We ran DFT-r2SCAN on ZnGa<sub>2</sub>SeS<sub>3</sub> [P1, No. 1] and found that its average volume per atom is 22 A^3/atom. We ran r²SCAN+U on chromium rhenium oxide (CrReO<sub>4</sub>) [C2/m, No. 12] and found that its average volume per atom is 10 A^3/atom. When it is measured, the volume is 10.23 Å³/atom (diffraction). We ran DFT-r2SCAN on the Ti-Sn compound Ti<sub>3</sub>Sn [Cmcm, No. 63] and found that its average volume per atom is 18 A^3/atom. When K4BaBr6 [Cmcm] is calculated with r²SCAN+rVV10, the average volume per atom is 36 A^3/atom. We ran DFT-r2SCAN on Cu<sub>2</sub>HgGeTe<sub>2</sub>S<sub>2</sub> [Fmm2, No. 42] and found that its average volume per atom is 24 A^3/atom. We ran DFT-r2SCAN on BaV<sub>2</sub>SiO<sub>8</sub> [P-3, No. 147] and found that its average volume per atom is 14 A^3/atom. When HfNF [P2<sub>1</sub>/c, No. 14] is calculated with DFT-r2SCAN, the average volume per atom is 12 A^3/atom. We ran DFT-r2SCAN on sodium oxide (NaO<sub>3</sub>) [Imm2, No. 44] and found that its average volume per atom is 13 A^3/atom. As measured, it has a volume of 13.33 Å³/atom (diffraction). We ran r²SCAN+U on TiTa2O6 [C2/m] and found that its average volume per atom is 12 A^3/atom. We ran r²SCAN+U on barium neodymium manganese oxide (Ba<sub>4</sub>NdMn<sub>3</sub>O<sub>12</sub>) [R-3m, No. 166] and found that its average volume per atom is 14 A^3/atom. When AlSbO<sub>3</sub> [R-3, No. 148] is calculated with r²SCAN+rVV10, the average volume per atom is 14 A^3/atom. We ran r²SCAN+rVV10 on BiZnO<sub>2</sub>F [P4mm, No. 99] and found that its average volume per atom is 14 A^3/atom. When beta′-LiNiPO<sub>4</sub> is calculated with r²SCAN+U, the average volume per atom is 10 A^3/atom. Experimentally, LiNiPO4 (Pnma) has a volume of 9.81 Å³/atom (diffraction). We ran r²SCAN+rVV10 on gallium telluride (Ga<sub>2</sub>Te<sub>3</sub>) [I4<sub>1</sub>md, No. 109] and found that its average volume per atom is 35 A^3/atom. We ran r²SCAN+rVV10 on Sr5TeSe4 [I4/m] and found that its average volume per atom is 32 A^3/atom. When sodium cobalt oxide (Na<sub>3</sub>CoO<sub>3</sub>) [P-1, No. 2] is calculated with r²SCAN+U, the average volume per atom is 14 A^3/atom. As measured, it has a volume of 13.78 Å³/atom (diffraction).